First-principles data

Within MACE-MPA-0 (machine-learned potential), Al2 Bi1 La1 O6 (P4/mmm) (remark: without LO-TO splitting) is found to have a top zone-centre optical mode of 650 1/cm.

Within SevenNet-l3i5 (machine-learned potential), PbSnGe2 (R3m) is found to have an enthalpy of formation of 0.11 eV/atom.

Fe1 Mn2 Ni9 (Cmmm) (ε_biax = -2% in the (001) plane) was studied in GGA-PBEsol, where its mean atomic volume equals 10.5 Å^3/atom.

Within GGA-PBE, Lu2 Nb1 O8 Ta1 (C2) is found to have an enthalpy of formation of -3.26 eV/atom.

Within GGA-PBEsol, Al1 Ni2 W1 (Fm-3m) (at 4 GPa) is found to have a frequency of the lowest Γ-point optical mode (negative values denote imaginary frequencies) of 161.8 1/cm.

orthorhombic perovskite BaTiO3 was studied in GW (G0W0@PBE), where its theoretical band gap equals 3.72 eV. In experiments on BaTiO3 (tetragonal, P4mm), the band gap is 3.3 eV.

Within HSE06@PBE, a sheet of Bi3 Sb1 Te6 is found to have a theoretical band gap of 1.25 eV.

Within MACE-MPA-0 (machine-learned potential), MgCaAl4O8 (F-43m) is found to have a Voigt–Reuss–Hill shear modulus of 63.24 GPa, a VRH Young's modulus of 168.5 GPa, a C11 of 212.5 GPa, a C12 of 144.8 GPa, a C44 of 95.90 GPa and a ν (Hill average) of 0.332.

Within MACE-MPA-0+D3(BJ) (machine-learned potential), As2 Ga4 In1 P3 (R3m) is found to have a frequency of the lowest Γ-point optical mode (negative values denote imaginary frequencies) of 39.81 1/cm.

Within HSE, Cs3 Cu1 O1 (P63/mmc) is found to have a theoretical band gap of 2.43 eV.

Sr2HfSnO6 (P4/mcc) was studied in GGA-PBEsol, where its mean atomic volume equals 13.4 Å^3/atom.

Within GGA-PBE, Ba2 N2 O12 Si6 Sr1 (P3) (at 12 GPa) is found to have a theoretical band gap of 5.14 eV.

Within HSE03, C1 Sn1 (P63mc) (under uniaxial strain of -1.5% in the [1-100] direction) is found to have a theoretical band gap of 1.56 eV.

Within MACE-MPA-0 (machine-learned potential), Hf1 O6 Pb2 Ta1 (P4/mmm) is found to have a K0 of 168 GPa.

Within GGA-PBEsol, ThFe2 (Fd-3m) (at 6 GPa) is found to have a mean atomic volume of 15.1 Å^3/atom. As measured, ThFe2 (I4/mmm) at ambient pressure has a volume of 26.69 Å³/atom (diffraction).

Within LAK, Sc2GaY2N5 (I4/mmm) (+1% uniaxial strain along [100], other dimensions held) is found to have a strain energy of 1.325 meV per atom and a stress along the uniaxial loading direction (positive for tension) of 3.281 GPa.